Computed values

crystal; space group; case; method; remark; result; observed
Rb2YH5; I4mm, No. 107; -; DFT-r2SCAN; doubtful: it relaxed to a cell whose proportions differ from the given one's by over 8%; electron effective mass m* 1.60 m_0; -
ZrNbAs2; P-6m2; -; DFT-PBEsol; -; bulk elastic modulus 144 GPa; -
Cu2CdGeSeS3; P1, No. 1; -; r²SCANh; -; mean atomic volume 20.6 Å3/atom; -
Mg6HgS6Se; R3m, No. 160; -; PET-OMat-S (machine-learned potential); -; bulk elastic modulus 52 GPa; -
TaRuNiCu; Pmmm; -0.8% biaxial strain in the (001) plane; DFT-HSE06; -; calculated bandgap energy 0.00 eV; -
AlB4P4Sb; I-4, No. 82; -; DFT-HSE06; -; calculated bandgap energy 1.74 eV; -
rock-salt SnTe; Fm-3m; +3% uniaxial strain along [110], other dimensions held; DFT-HSE06; -; calculated bandgap energy 0.18 eV; unstrained SnTe (Fm-3m): band gap = 0.3 eV (0 K)
2H-gold; -; initially HCP; PET-OMAD-S (machine-learned potential); -; E − E_fcc 5.08 meV/atom; -
VTi2SiC4; P3m1; -1.5% uniaxial strain along [11-20]; DFT-r2SCAN; -; minimum optical phonon frequency ω_min at the Γ point (imaginary modes negative) 87.66 cm-1; -
AgSc2AsSe2; I-4m2, No. 119; -; PBE0; -; mean atomic volume 28.0 Å3/atom; -
NiSnF6; R-3, No. 148; -3% [0001] uniaxial strain; MACE-MPA-0 (machine-learned potential); -; minimum optical phonon frequency ω_min at the Γ point (imaginary modes negative) 112.3 cm-1; -
BaAuGaGe2; I-4m2; -; r²SCAN+SOC; -; formation energy from the elements -0.49 eV atom⁻¹; -
Zr3InN; Pmmm, No. 47; -; PET-OMAD-S (machine-learned potential); -; formation energy from the elements -1.01 eV atom⁻¹; -
La6MoO12; R-3, No. 148; +1.5% equibiaxial strain in (10-10); DFT-r2SCAN; -; mean atomic volume 16.3 Å3/atom; -
magnesium niobate; C2/m, No. 12; -; AM05; doubtful: it includes the strain energy of another functional's geometry; formation energy from the elements -2.64 eV atom⁻¹; MgNb2O6 (Pbcn): formation enthalpy = -2576 kJ/mol (powder, DSC heat of reaction of MgO with Nb2O5)
Sc2SiO5; Cmc21; -; DFT-HSE06; -; mean atomic volume 11.5 Å3/atom; -
Ca2Pb3O8; C2/m, No. 12; -; DFT-r2SCAN; -; "density ρ 6.947 g cm⁻³; average nearest-neighbor distance 2.195 angstrom; a-axis length 11.55 angstrom; b 6.624 angstrom; lattice parameter c 5.554 angstrom; cell angle beta (conventional cell) 111.0 °"; -
SnPbSi2O8; P2/m, No. 10; -; DFT-r2SCAN; without LO-TO splitting; top zone-centre optical mode 889 cm-1; -
Ge2STe; R3m, No. 160; under 4 GPa; DFT-HSE06; -; calculated minimum direct band gap 0.584 eV; -
Mn2FeAl3; P4/mmm, No. 123; -; DFT-PBEsol; -; "a-axis length 2.833 angstrom; lattice parameter c 9.085 angstrom; density ρ 5.618 g cm⁻³; average nearest-neighbor distance 2.486 angstrom"; -
SrCdSSe; R3m; -; DFT-PBEsol; -; bulk elastic modulus 60 GPa; -
WNb2C3; Amm2, No. 38; in the WMo2C3 lattice; r²SCAN+rVV10; -; D(E) averaged from about 0.2 eV below to about 0.2 eV above E_F 0.531 states/eV per atom; -
TaNbMo2; P4/mmm, No. 123; -; rSCAN; -; mean atomic volume 16.6 Å3/atom; -
MgLaSn; I4/mmm, No. 139; -; PBEsol+SOC; -; D(E) averaged from about 0.2 eV below to about 0.2 eV above E_F 0.537 states/eV per atom; -